## cadmium(II) telluride, -1.5% uniaxial strain along [001]
GGA-PBEsol results
electron effective mass: 0.05 m_e
measured: unstrained CdTe (cubic, F-43m): electron mass = 0.096 m_e

## cubic TiAu₂Al [Fm3̄m, No. 225]
PET-OMAD-S (machine-learned potential) results
bulk modulus: 143 GPa

## fluorite-type strontium dichloride [Fm3̄m, No. 225], -3% uniaxial strain along [111]
r²SCAN results
energy relative to the unstrained cell: 2.569 meV/atom
uniaxial stress, positive in tension: -0.915 GPa

## trigonal HfZr₂N₃ [P3̄m1, No. 164]
r²SCAN results
density of states within about 0.2 eV of the Fermi level: 0.304 states/eV per atom

## rock-salt tin antimonide [Fm3̄m, No. 225]
GGA-PBE results
volume: 29.6 Å³/atom
measured: volume = 28.79 Å³/atom (diffraction)

## vacancy-ordered double perovskite rubidium hexabromostannate(IV) [Fm3̄m, No. 225]
GGA-PBE results
volume: 37.0 Å³/atom

## tetragonal PtAu [P4/mmm, No. 123]
SCAN results
remark: doubtful
density of states within about 0.4 eV of the Fermi level: 0.769 states/eV per atom

## anatase titania
GFN1-xTB (tight binding) results
lowest optical phonon at the zone centre (negative if imaginary): -75.57 cm⁻¹

## orthorhombic dilithium metasilicate [Cmc2₁, No. 36]
rigid-ion Morse (force field) results
volume: 10.0 Å³/atom
measured: volume = 9.84 Å³/atom (diffraction)

## Mg3ZnF8 [Immm]
GGA-PBEsol results
mean distance from Zn to its 6 nearest neighbours: 2.036 Å

## hexagonal RuVN₂ [P6̄m2, No. 187]
r²SCAN results
resistivity times mean free path, ρλ (in the basal plane): 7.702 10⁻¹⁶ Ω m²
resistivity times mean free path, ρλ (along c): 6.463 10⁻¹⁶ Ω m²

## gamma-titanium monoaluminide [P4/mmm, No. 123]
r²SCAN results
density of states within about 0.2 eV of the Fermi level: 0.778 states/eV per atom
mean Fermi velocity: 4.154 10⁵ m/s

## trigonal CaAl₂Ga₂ [P3̄m1, No. 164], on the lattice of CaAl2Si2
GGA-PBEsol results
mean distance to the nearest neighbour: 2.619 Å
mean distance from the Ga site to its 4 nearest neighbours: 2.547 Å

## BaMg2Sb2 [P-3m1]
DFT-LDA results
electron effective mass: 0.31 m_e

## aluminium nitride, +3% uniaxial strain along [11-20], other dimensions held
PBE+D3(BJ) results
hole mass (harmonic mean over directions): 0.648 m_e

## tetragonal B₂NP [P4̄m2, No. 115], -1% biaxial strain in the (001) plane
GGA-PBEsol results
hole mass (harmonic mean over directions): 0.287 m_e
shear modulus (Hill average): 218.3 GPa
Young's modulus (Hill average): 507.2 GPa
elastic constant C11: 553.5 GPa
elastic constant C12: 56.90 GPa

## rock-salt NaBr [Fm-3m], at 0.5 GPa
DFT-LDA results
remark: without LO-TO splitting
highest zone-center phonon: 164 cm-1
measured: NaBr (Fm-3m): highest zone-centre phonon = 135 cm⁻¹ (film, far-infrared transmission)

## MgZnO2 [P-6m2], +2% uniaxial strain along [1-100]
GW (G0W0 from PBEsol) results
calculated band gap: 3.04 eV
measured: Mg0.5Zn0.5O (alloy): band gap = 4.5 eV (film)

## rhombohedral NaTlO₂ [R3̄m, No. 166], at 4.5 GPa
PBE0@PBE results
calculated band gap: 2.58 eV

## AlB2-type niobium diboride [P6/mmm, No. 191]
r²SCAN results
lattice constant a: 3.102 Å
lattice constant c: 3.323 Å
density: 6.867 g/cm³
mean distance to the nearest neighbour: 2.008 Å
measured: a = 3.086, c = 3.318 Å (AlB2 type), density = 6.98 g/cm³ (hexagonal)

## tetragonal AIS
GGA-PBEsol results
bulk modulus: 63 GPa
measured: bulk modulus = 54.1 GPa (chalcopyrite)

## MoRu2Al [P4/mmm], on the lattice of TiRu2Al
GGA-PBEsol results
mean distance to the nearest neighbour: 2.606 Å
mean distance from the Mo site to its 8 nearest neighbours: 2.606 Å

## tetragonal HfTiCN [P4/mmm, No. 123]
DFT-LDA results
density of states within about 0.2 eV of the Fermi level: 0.286 states/eV per atom
mean Fermi velocity: 6.808 10⁵ m/s

## rock-salt lead(II) selenide [Fm3̄m, No. 225], +1.5% biaxial strain in the (001) plane
GGA-PBE results
electron effective mass: 0.12 m_e
measured: unstrained PbSe (Fm-3m): electron mass = 0.3 m_e (density-of-states)